{"formula": "H-phase Ti2AlN", "case": "(0001) in-plane biaxial strain of -0.5%", "xc": "CHGNet 0.3.0 (machine-learned potential)", "volume [Å³/atom]": 13}
{"formula": "hexagonal diamond Si", "case": "(0001) in-plane biaxial strain of +2%", "xc": "spline MEAM (force field)", "volume [Å³/atom]": 21, "measured": "unstrained Si (Fd-3m): volume 20.02 Å³/atom (diffraction)"}
{"formula": "ω-Ti", "xc": "LDA", "volume [Å³/atom]": 16, "measured": "Ti (P63/mmc): volume 17.66 Å³/atom (diffraction)"}
{"formula": "CsAu2", "sg": "P6/mmm, no. 191", "xc": "PET-MAD-S 1.6 (machine-learned potential)", "volume [Å³/atom]": 33}